Computed values

Task: estimate the DFT (LDA) result for WAlS4 [Cmmm] (+5.4% shear strain between [100] and [001]).
Answer: density of states within about 0.2 eV of the Fermi energy 0.603 states/eV per atom, total energy per atom referenced to zero strain 11.59 meV per atom and shearing stress (τ) 3.716 GPa

Task: estimate the PBEsol+D3 result for Sr2HgP2 [No. 139] (remark: without LO-TO splitting).
Answer: highest phonon wavenumber at q = 0 (without LO–TO splitting) 349 1/cm

Q: What does BLYP give for Sr2Ag [No. 139] (at the lattice parameters of Ba2Ag) (remark: doubtful: it relaxed to a cell whose proportions differ from the given one's by over 8%)?
A: The density of states within about 0.2 eV of the Fermi energy is 0.881 states/eV per atom and the Fermi velocity averaged over the Fermi surface is 4.460 10⁵ m/s.

Task: estimate the DFT (r2SCAN) result for Tl2SiSe3 [No. 2] (under biaxial strain of -2.4% in the (001) plane).
Answer: min. optical phonon freq. at Γ (imag. as negative) 25.54 1/cm

Task: estimate the HISS result for Al3BN2P2 [No. 115].
Answer: bulk modulus K 167 GPa

Task: estimate the MACE-MPA-0 (machine-learned potential) result for MgScTiCSn [No. 47] (uniaxial [010] strain of +0.75%).
Answer: total energy per atom referenced to zero strain 0.381 meV per atom and stress along the uniaxial loading direction (positive for tension) 0.942 GPa

Task: estimate the hybrid DFT (HSE06) result for SnZn4Te2Se3 [No. 8].
Answer: theoretical E_g 1.82 eV

Q: What does r²SCAN50 give for CaMn3O6 [No. 146]?
A: The net magnetization is 0.10 μ_B/atom.

Task: estimate the PET-OMAD-S+D3(BJ) (machine-learned potential) result for zinc-blende InSb [F-43m] (-2% uniaxial strain along [110]) (remark: without LO-TO splitting).
Answer: highest phonon wavenumber at q = 0 (without LO–TO splitting) 186 1/cm
In the lab, unstrained InSb (zinc blende, F-43m) shows a highest zone-centre phonon of 180 cm⁻¹ (Raman spectroscopy).

Task: estimate the optB88-vdW result for PoAl2S4 [No. 87].
Answer: C33 102.8 GPa, C44 21.66 GPa, Voigt-Reuss-Hill Poisson ratio ν_VRH 0.188, longitudinal sound speed in the polycrystalline material 3.981 km/s, polycrystalline shear wave velocity 2.469 km/s and θ_D from the mean sound velocity 281.8 K

Task: estimate the DFT (r2SCAN) result for ordered Ru2NiAl2.5Ga0.5 [No. 139].
Answer: mean atomic volume 12.9 Å³/atom

Task: estimate the r²SCAN+rVV10 result for ZrMoSe2Te2 [P-6m2].
Answer: heat of formation -0.67 eV atom⁻¹

Task: estimate the PBEsol+SOC result for Pt2CuSi [No. 123] (at the lattice parameters of Rh2CuSi).
Answer: density of states within about 0.2 eV of the Fermi energy 0.404 states/eV per atom and Fermi velocity averaged over the Fermi surface 5.551 10⁵ m/s

Task: estimate the DFT-PBEsol result for Sr2CoRuFe2Si4 [C222].
Answer: min. optical phonon freq. at Γ (imag. as negative) 123.5 1/cm

Task: estimate the CAM-B3LYP result for LaAs2O4Br [No. 123] (remark: without LO-TO splitting).
Answer: highest phonon wavenumber at q = 0 (without LO–TO splitting) 573 1/cm

Q: What does MS-B86bl give for Zr4GaGeC2 [No. 187]?
A: The theoretical E_g is 0.00 eV.

Q: What does LDA+U give for LiFeF4 [No. 65] (remark: doubtful)?
A: The hole conductivity effective mass (directional harmonic mean) is 1.814 m_e.

Q: What does rigid-ion Morse (force field) give for MgAl2O4 spinel [No. 227] (uniaxial [110] strain of +1%)?
A: The mean atomic volume is 9.4 Å³/atom.
Experimentally, unstrained MgAl2O4 (Fd-3m) has a volume of 9.87 Å³/atom (diffraction).

Q: What does HSE06+D3(BJ) give for InAlSe2Te [No. 8] (under biaxial strain of +1.6% in the (001) plane) (remark: doubtful: the gap is so narrow that the bands may be crossed or inverted)?
A: The theoretical minimum direct energy gap is 1.023 eV.

Q: What does DFT (r2SCAN) give for Sb3Al2N5 [I-4m2] (remark: without LO-TO splitting)?
A: The highest phonon wavenumber at q = 0 (without LO–TO splitting) is 721 1/cm.

Q: What does r²SCAN+D3(BJ) give for La3N2 [No. 166] (at the lattice parameters of Y3N2)?
A: The min. optical phonon freq. at Γ (imag. as negative) is 89.52 1/cm.

Q: What does OFR2 give for AlB2-type MnB2 [P6/mmm]?
A: The net magnetization is 0.00 μ_B/atom.
When it is measured, the saturation moment per atom is 0.19 μB (per Mn atom, corrected for Mn3B4 impurity).

Task: estimate the DFT (r2SCAN) result for CsPbO6I [No. 149] (at 10 gigapascals).
Answer: min. optical phonon freq. at Γ (imag. as negative) 52.29 1/cm, orientationally averaged electronic relative permittivity ε_r,∞ 3.455 and isotropically averaged refractive index n(λ → ∞) 1.859

Q: What does WC give for Pd2AuSn2 [P-3m1]?
A: The heat of formation is -0.38 eV atom⁻¹.

Q: What does DFT-PBEsol give for BaAu5 [F-43m]?
A: The mean atomic volume is 20.7 Å³/atom.
When BaAu5 (P6/mmm) is measured, the volume is 21.23 Å³/atom (diffraction).

Task: estimate the TASK result for PbLaNaSeTe2 [Cmcm].
Answer: hole conductivity effective mass (directional harmonic mean) 0.687 m_e

Q: What does DFT (r2SCAN) give for Cu3Au-type PtNi3 (under biaxial strain of +1% in the (110) plane)?
A: The density of states within about 0.2 eV of the Fermi energy is 1.152 states/eV per atom, the Fermi velocity averaged over the Fermi surface is 3.027 10⁵ m/s, the spin polarization ratio near the Fermi energy is -72.84 %, the largest single-site spin moment (m_max) is 0.896 μ_B, the total energy per atom referenced to zero strain is 1.984 meV per atom and the direction-averaged in-plane stress σ_ip (positive for tension) is 3.441 GPa.

Q: What does hybrid DFT (HSE06) give for KYSSe [No. 160]?
A: The theoretical E_g is 2.96 eV.

Task: estimate the optB88-vdW result for CaCd2Ag2 [No. 139].
Answer: density of states within about 0.2 eV of the Fermi energy 0.458 states/eV per atom

Task: estimate the hybrid DFT (HSE06) result for Ni7Cu [No. 225].
Answer: mean atomic volume 11.1 Å³/atom

Q: What does DFT (r2SCAN) give for ordered CdGe0.5Si0.5Sb2 [No. 82] (remark: without LO-TO splitting)?
A: The highest phonon wavenumber at q = 0 (without LO–TO splitting) is 325 1/cm.

Task: estimate the DFT (LDA) result for Li2SnO3 [No. 65] (+2.4% strain along the [100] axis, no transverse cell relaxation) (remark: without LO-TO splitting).
Answer: highest phonon wavenumber at q = 0 (without LO–TO splitting) 618 1/cm